Computed values

r2SCAN+D3(BJ) run on rhombohedral TaSe2 in R-3m finished: cell length a = 3.481 Å, c-axis lattice parameter = 19.22 Å, mass per unit volume = 8.369 g/cm3, mean NN distance = 2.592 Å, smallest first-neighbour distance of tantalum = 2.592 Å, longest Ta–X distance (X = first-shell neighbor) = 2.592 Å [measured: a = 3.428, c = 19.1 Å (3R, phase reported at Ta excess x 0.03-0.25), density 8.593 g/cm³ (CdCl2 type, powder, X-ray density)]
DFT-r2SCAN run on MnSnNi6 in P4/mmm finished: cell length a = 3.637 Å, c-axis lattice parameter = 14.39 Å, mass per unit volume = 9.169 g/cm3, mean NN distance = 2.522 Å
DFT-r2SCAN run on NbW5Mo in Fmm2, +1% biaxial strain in the (010) plane finished: cell length a = 3.210 Å, b-axis length = 4.461 Å, c-axis lattice parameter = 31.88 Å, mass per unit volume = 16.12 g/cm3, mean NN distance = 2.748 Å, smallest first-neighbour distance of tungsten = 2.748 Å
r2SCAN+D3(BJ) run on C18H18Cl2N2O2 in P-1, -3% biaxial strain in the (010) plane finished: cell length a = 4.075 Å, b-axis length = 8.919 Å, c-axis lattice parameter = 11.48 Å, mass per unit volume = 1.539 g/cm3, mean NN distance = 1.138 Å, smallest first-neighbour distance of chlorine = 1.741 Å [measured: C18H18Cl2N2O2 (P-1): a = 4.488, b = 8.785, c = 11.987 Å (295 K, on the paper's own axes)]
DFT-r2SCAN run on YCoNi3Sn6 in Cm finished: cell length a = 9.352 Å, b-axis length = 9.474 Å, c-axis lattice parameter = 6.685 Å, mass per unit volume = 8.130 g/cm3, mean NN distance = 2.570 Å, β (conventional cell) = 134.4 degrees
DFT-r2SCAN run on rutile TaO2 in P42/mnm finished: cell length a = 4.974 Å, c-axis lattice parameter = 2.852 Å, mass per unit volume = 10.02 g/cm3, mean NN distance = 2.001 Å, smallest first-neighbour distance of oxygen = 2.001 Å, longest O–X distance (X = first-shell neighbor) = 2.081 Å [measured: a = 4.709, c = 3.065 Å (tetragonal), density 10 g/cm³ (tetragonal, 298 K)]
DFT-r2SCAN run on rhombohedral Pb7STe6 in R-3m, P = 4 GPa finished: cell length a = 4.452 Å, c-axis lattice parameter = 76.13 Å, mass per unit volume = 8.572 g/cm3, mean NN distance = 3.131 Å, smallest first-neighbour distance of lead = 2.972 Å, longest Pb–X distance (X = first-shell neighbor) = 3.182 Å
DFT-PBEsol run on tetragonal Fe2C in I4/mcm, P = 12 GPa finished: cell length a = 4.705 Å, c-axis lattice parameter = 4.380 Å, mass per unit volume = 8.474 g/cm3, mean NN distance = 2.051 Å, smallest first-neighbour distance of carbon = 2.051 Å, longest C–X distance (X = first-shell neighbor) = 2.190 Å [measured: Fe2C (phase not stated) at ambient pressure: density 7.16 g/cm³ (X-ray density)]
r2SCAN+D3(BJ) run on monoclinic Hf2ZrSe4Te2 in Cm, P = 6 GPa finished: cell length a = 19.30 Å, b-axis length = 3.706 Å, c-axis lattice parameter = 5.998 Å, mass per unit volume = 7.890 g/cm3, mean NN distance = 2.667 Å, smallest first-neighbour distance of tellurium = 2.814 Å
HSE06+D3 run on monoclinic C4H10F4GeS2 in P21/c finished: cell length a = 7.132 Å, b-axis length = 11.21 Å, c-axis lattice parameter = 11.99 Å, mass per unit volume = 2.100 g/cm3, mean NN distance = 1.319 Å, β (conventional cell) = 116.7 degrees [measured: a = 7.115, b = 11.182 Å (single crystal, 120 K, single-crystal X-ray diffraction, on the paper's own axes)]
DFT-HSE06 run on tetragonal AuAlS2 in P42/m finished: cell length a = 6.273 Å, c-axis lattice parameter = 6.002 Å, mass per unit volume = 4.051 g/cm3, mean NN distance = 2.288 Å
DFT-r2SCAN run on ScInCS in P2/m, +1% uniaxial strain along [001] finished: cell length a = 6.074 Å, b-axis length = 3.506 Å, c-axis lattice parameter = 6.463 Å, mass per unit volume = 5.227 g/cm3, mean NN distance = 2.421 Å, smallest first-neighbour distance of sulfur = 2.679 Å
DFT-HSE06 run on orthorhombic Mg2Cd3S3Se2 in Imm2, -1% [001] uniaxial strain finished: cell length a = 4.197 Å, b-axis length = 4.204 Å, c-axis lattice parameter = 29.02 Å, mass per unit volume = 4.150 g/cm3, mean NN distance = 2.528 Å, smallest first-neighbour distance of cadmium = 2.553 Å
r2SCAN+D3(BJ) run on triclinic C5H13N3O3 in P-1, -1% (001) biaxial strain finished: cell length a = 6.352 Å, b-axis length = 6.611 Å, c-axis lattice parameter = 10.41 Å, mass per unit volume = 1.317 g/cm3, mean NN distance = 1.109 Å, smallest first-neighbour distance of carbon = 1.088 Å [measured: C5H13N3O3 (P-1): a = 6.439, b = 6.765, c = 10.527 Å (single crystal, 120 K, single-crystal X-ray diffraction, on the paper's own axes)]
DFT-r2SCAN run on wolframite NiWO4, +1% (010) biaxial strain finished: cell length a = 4.632 Å, b-axis length = 5.611 Å, c-axis lattice parameter = 4.969 Å, mass per unit volume = 7.883 g/cm3, mean NN distance = 1.889 Å, smallest first-neighbour distance of oxygen = 1.814 Å [measured: NiWO4 (P2/c): a = 4.599, b = 5.664, c = 4.91 Å (powder X-ray diffraction, on the paper's own axes)]
DFT-r2SCAN run on hexagonal SrAuAs in P-6m2, -1.2% (0001) biaxial strain finished: cell length a = 4.399 Å, c-axis lattice parameter = 4.401 Å, mass per unit volume = 8.095 g/cm3, mean NN distance = 2.813 Å, smallest first-neighbour distance of gold = 2.540 Å, longest Au–X distance (X = first-shell neighbor) = 2.540 Å
DFT-r2SCAN run on rhombohedral Sc3S2 in R-3m, -1.5% (10-10) biaxial strain finished: cell length a = 3.612 Å, c-axis lattice parameter = 25.97 Å, mass per unit volume = 3.425 g/cm3, mean NN distance = 2.572 Å, smallest first-neighbour distance of scandium = 2.567 Å, longest Sc–X distance (X = first-shell neighbor) = 2.588 Å
DFT-r2SCAN run on monoclinic Co3PtCu4 in P2/m finished: cell length a = 5.284 Å, b-axis length = 2.621 Å, c-axis lattice parameter = 6.918 Å, mass per unit volume = 10.85 g/cm3, mean NN distance = 2.492 Å, β (conventional cell) = 90.86 degrees
DFT-r2SCAN run on trigonal Ga6NP4As in P3m1, P = 5 GPa finished: cell length a = 3.711 Å, c-axis lattice parameter = 18.32 Å, mass per unit volume = 4.796 g/cm3, mean NN distance = 2.232 Å, smallest first-neighbour distance of gallium = 1.943 Å, longest Ga–X distance (X = first-shell neighbor) = 2.402 Å
DFT-HSE06 run on α-NiMoO4 in C2/m, +0.8% biaxial strain in the (100) plane finished: cell length a = 9.549 Å, b-axis length = 8.855 Å, c-axis lattice parameter = 7.691 Å, mass per unit volume = 4.905 g/cm3, mean NN distance = 1.821 Å, smallest first-neighbour distance of nickel = 2.005 Å [measured: NiMoO4 (C2/m): a = 9.592, b = 8.755, c = 7.655 Å (powder, X-ray diffraction, on the paper's own axes)]
r2SCAN+rVV10 run on monoclinic HfPd2Se6 in C2/m, -2% (010) biaxial strain finished: cell length a = 11.98 Å, b-axis length = 3.739 Å, c-axis lattice parameter = 10.13 Å, mass per unit volume = 7.109 g/cm3, mean NN distance = 2.521 Å, smallest first-neighbour distance of palladium = 2.468 Å
DFT-r2SCAN run on tetragonal Ag2CdSnTe4 in I-42m, -2% [001] uniaxial strain finished: cell length a = 6.507 Å, c-axis lattice parameter = 12.77 Å, mass per unit volume = 5.879 g/cm3, mean NN distance = 2.785 Å, smallest first-neighbour distance of silver = 2.770 Å, longest Ag–X distance (X = first-shell neighbor) = 2.770 Å
rVV10 run on monoclinic C31H19N3 in Cc, P = 4.5 GPa finished: cell length a = 15.95 Å, b-axis length = 13.74 Å, c-axis lattice parameter = 8.069 Å, mass per unit volume = 1.639 g/cm3, mean NN distance = 1.164 Å, smallest first-neighbour distance of hydrogen = 1.080 Å
DFT-HSE06 run on Be2BO3H in R-3c, +3% biaxial strain in the (0001) plane finished: cell length a = 4.568 Å, c-axis lattice parameter = 22.94 Å, mass per unit volume = 1.871 g/cm3, mean NN distance = 1.416 Å, smallest first-neighbour distance of beryllium = 1.456 Å, longest Be–X distance (X = first-shell neighbor) = 1.660 Å